DFT results

| Compound | Symmetry | Case | Theory | Remark | Result | experiment |
|---|---|---|---|---|---|---|
| Gd3InO6 | R-3 | Zr substituting for In (site 2 of 2), 1 in 4 | GGA-PBEsol | - | calculated width of the largest electronic gap close to EF 2.909 eV; calculated occupied-unoccupied gap 0.000 eV | - |
| triclinic HgCdSe2 | P1, no. 1 | - | HSE | - | calculated width of the largest electronic gap close to EF 0.615 eV; calculated occupied-unoccupied gap 0.615 eV | - |
| orthorhombic YAlO3 (yttrium monoaluminate) | Pnma, no. 62 | H_O (5-fold site), 4.17% H | SOGGA | - | calculated width of the largest electronic gap close to EF 4.272 eV; calculated occupied-unoccupied gap 0.527 eV | - |
| trigonal Hg2Cd2SSe3 | P3m1, no. 156 | Va_S^{0}, 32-atom cell | r²SCAN | - | calculated width of the largest electronic gap close to EF 0.855 eV; calculated occupied-unoccupied gap 0.855 eV | - |
| rhombohedral GaIn5N6 | R3, no. 146 | Va_In^{0} (site 1 of 3), 24-atom cell | HSE | - | calculated width of the largest electronic gap close to EF 0.518 eV; calculated occupied-unoccupied gap 0.518 eV; total spin moment ms of the cell 3 μ_B; maximum local spin moment 0.603 μ_B | - |
| TlCdZrF7 | Cmcm | - | HSE | - | calculated width of the largest electronic gap close to EF 6.398 eV; calculated occupied-unoccupied gap 6.398 eV | - |
| K2TlGaF6 | R-3 | H substituting for F, 1 in 18 | DFT-LDA | - | calculated width of the largest electronic gap close to EF 3.858 eV; calculated occupied-unoccupied gap 3.858 eV | - |
| triclinic Zn2Cd3Se3Te2 | P1, no. 1 | - | HSE | - | calculated width of the largest electronic gap close to EF 1.310 eV; calculated occupied-unoccupied gap 1.310 eV | - |
| double perovskite strontium aluminum niobate | - | Cr_Nb, 1 in 4 | HSE | doubtful | calculated width of the largest electronic gap close to EF 1.880 eV | - |
| monoclinic Na2HSI | P21/m, no. 11 | P_S, 1 in 8 | RS-DDH | doubtful | calculated width of the largest electronic gap close to EF 2.799 eV | - |
| NaMgLaTeO6 | P21/m | - | GGA-PBEsol | - | calculated width of the largest electronic gap close to EF 2.781 eV; calculated occupied-unoccupied gap 2.781 eV | - |
| ZrV2O7 | Pa-3 | Ir substituting for Zr, 1 in 4 | optB88-vdW | - | calculated width of the largest electronic gap close to EF 1.283 eV; calculated occupied-unoccupied gap 0.000 eV | undoped ZrV2O7 (Pa-3): optical gap = 2.05 eV (ceramic, 298 K, UV-vis absorption) |
| monoclinic Al2Ag2SSe3 | C2, no. 5 | Te_S, 1 in 4 | SCAN0 | - | calculated width of the largest electronic gap close to EF 3.197 eV; calculated occupied-unoccupied gap 3.197 eV | - |
| In3GaP4 | Pm | Ge substituting for P (site 3 of 4), 1 in 16 | GGA-PBEsol | - | calculated width of the largest electronic gap close to EF 0.334 eV; calculated occupied-unoccupied gap 0.000 eV | In0.75Ga0.25P (P63mc): band gap = 1.6 eV (nanostructure, 10 K, photoluminescence assigned to band-to-band emission) |
| monoclinic TiZrGe4O12 | C2, no. 5 | Ti_i^{0}, 36-atom cell | HSE | - | calculated width of the largest electronic gap close to EF 2.849 eV; calculated occupied-unoccupied gap 2.849 eV; maximum local spin moment 0.726 μ_B | - |
| triclinic Sc2Te3 (scandium sesquitelluride) | P-1, no. 2 | Y_Sc (site 2 of 5), 1 in 16 | r²SCAN | - | calculated width of the largest electronic gap close to EF 0.523 eV; calculated occupied-unoccupied gap 0.523 eV | - |
| rhombohedral AlIn6P6Sb | R3m, no. 160 | - | PBE0 | - | calculated width of the largest electronic gap close to EF 0.550 eV; calculated occupied-unoccupied gap 0.550 eV | - |
| rhombohedral Zn3Cd4S4Se3 | R3m, no. 160 | P_S (site 3 of 4), 1 in 12 | r²SCAN | doubtful: the moment doesn't fit the electron count, so bands are partly filled on this k-mesh | calculated width of the largest electronic gap close to EF 1.109 eV; calculated occupied-unoccupied gap 0.000 eV | - |
| monoclinic AlGa2Sb3 | Cc, no. 9 | P_Sb (site 1 of 3), 16.7% P | SCAN | - | calculated width of the largest electronic gap close to EF 0.451 eV; calculated occupied-unoccupied gap 0.451 eV | - |
| triclinic Zr4Pb3CaO12 | P1, no. 1 | Va_Zr^{0} (site 2 of 4), 40-atom cell | r²SCAN | doubtful | calculated width of the largest electronic gap close to EF 1.878 eV | - |
| W2SSeTe2 | P3m1 | - | rev-vdW-DF2 | - | calculated width of the largest electronic gap close to EF 0.444 eV; calculated occupied-unoccupied gap 0.444 eV | - |
| SiN2 | Pa-3 | - | LC-ωPBE | - | calculated width of the largest electronic gap close to EF 12.45 eV; calculated occupied-unoccupied gap 12.45 eV | - |
| monoclinic SnPb2MgTe4 | P2/m, no. 10 | Mg_i^{0}, 32-atom cell | r2SCAN+rVV10 | - | calculated width of the largest electronic gap close to EF 0.332 eV; calculated occupied-unoccupied gap 0.000 eV | - |
| cubic PbTiBa2O6 | Fm-3m, no. 225 | N_O, 1 in 18 | HSE | - | calculated width of the largest electronic gap close to EF 0.844 eV; calculated occupied-unoccupied gap 0.000 eV; total spin moment ms of the cell 1 μ_B; maximum local spin moment 0.687 μ_B | - |
| tetragonal Hf3GeO8 | I-42m, no. 121 | Ga_Ge, 1 in 4 | HSE | - | calculated width of the largest electronic gap close to EF 6.241 eV; calculated occupied-unoccupied gap 0.000 eV | - |
| Rb2Mn3O4 | P-1 | Fe substituting for Mn (site 2 of 2), 1 in 12 | HSE | not the ground state | calculated width of the largest electronic gap close to EF 1.397 eV; calculated occupied-unoccupied gap 1.397 eV; total spin moment ms of the cell 59 μ_B; maximum local spin moment 4.263 μ_B | - |
| orthorhombic Cu2ZnSiS4 (CZSiS) | Pmn21, no. 31 | Ga_Cu, 25% Ga | GGA-PBEsol | - | calculated width of the largest electronic gap close to EF 1.135 eV; calculated occupied-unoccupied gap 1.135 eV | undoped Cu2ZnSiS4 (orthorhombic, wurtzite-derived, Pmn21): band gap = 3.04 eV |
| cadmium silicon diphosphide chalcopyrite | - | - | HSE | - | calculated width of the largest electronic gap close to EF 2.014 eV; calculated occupied-unoccupied gap 2.014 eV | band gap = 2.3 eV (chalcopyrite) |
| cubic monocalcium silicate perovskite | Pm-3m, no. 221 | Ce_Ca, 1 in 8 | r²SCAN | - | calculated width of the largest electronic gap close to EF 4.542 eV; calculated occupied-unoccupied gap 0.000 eV | - |
| orthorhombic Al4CO4 (aluminium tetraoxycarbide) | Cmc21, no. 36 | H_O (site 2 of 3), 1 in 16 | HSE | - | calculated width of the largest electronic gap close to EF 4.277 eV; calculated occupied-unoccupied gap 0.581 eV; total spin moment ms of the cell 1 μ_B; maximum local spin moment 0.069 μ_B | - |
| triclinic Bi2MgF12 | P-1, no. 2 | - | rVV10 | - | calculated width of the largest electronic gap close to EF 5.260 eV; calculated occupied-unoccupied gap 2.070 eV | - |
| tetragonal Al5GaAs6 | P-4m2, no. 115 | Ge_Ga, 1 in 4 | optB88-vdW | - | calculated width of the largest electronic gap close to EF 0.869 eV; calculated occupied-unoccupied gap 0.000 eV | - |